First-principles data

RPBE run on LaRu₂P₂ in I4/mmm, No. 139 (remark: doubtful: it includes the strain energy of another functional's geometry) finished: formation energy = -1.0 eV atom⁻¹
DFT-PBE run on CuAg₂TeS₃Br in Cm, No. 8 finished: formation energy = -0.2 eV atom⁻¹
DFT-PBEsol run on RhO2 in P42/mnm finished: formation energy = -0.9 eV atom⁻¹ [experiment: formation enthalpy = -244.9 kJ/mol (powder, 298.15 K, solid-state EMF cell)]
DFT-PBE run on V₂OSeI₂ in P4mm, No. 99 finished: formation energy = -0.9 eV atom⁻¹
rVV10 run on AuH₄CoO₄ in P-1, No. 2 finished: formation energy = -0.8 eV atom⁻¹
DFT-r2SCAN run on half-Heusler ScAuSn in F-43m finished: formation energy = -0.9 eV atom⁻¹
RPBE run on Sb₂Sr₂CaCu₂O₈ in I4/mmm, No. 139 (remark: doubtful: it includes the strain energy of another functional's geometry) finished: formation energy = -1.5 eV atom⁻¹
DFT-PBEsol run on TlRbAu2O4 in Amm2 (remark: doubtful) finished: formation energy = -0.6 eV atom⁻¹
PET-OMat-S (machine-learned potential) run on La3AlB in Pm-3m finished: formation energy = 0.0 eV atom⁻¹
DFT-PBEsol run on ordered Ta₀.₅Nb₀.₅C in Pm, No. 6 finished: formation energy = -0.1 eV atom⁻¹
PET-OMat-S (machine-learned potential) run on Co₅Pt₃Ni₂ in P4/mmm, No. 123 finished: formation energy = 0.0 eV atom⁻¹
PBE+U run on Gd₃Ag₄Ge in I4/mcm, No. 140 finished: formation energy = -0.3 eV atom⁻¹
r2SCAN+D3(BJ)+SOC run on ordered LiTa₀.₅Nb₀.₅PCl in P-6m2, No. 187 (remark: doubtful: it includes the strain energy of another functional's geometry) finished: formation energy = -0.8 eV atom⁻¹
MACE-MPA-0 (machine-learned potential) run on Mn₂FeNi₉ in Cmmm, No. 65 finished: formation energy = -0.1 eV atom⁻¹
MS2 run on TiWSi2 in Pmm2 (remark: doubtful: it includes the strain energy of another functional's geometry) finished: formation energy = -0.2 eV atom⁻¹
DFT-PBE run on Al₂SiO₅ in C2/c, No. 15 finished: formation energy = -2.8 eV atom⁻¹ [experiment: Al2SiO5 (sillimanite, Pnma): formation enthalpy = -2587.8 kJ/mol (298 K)]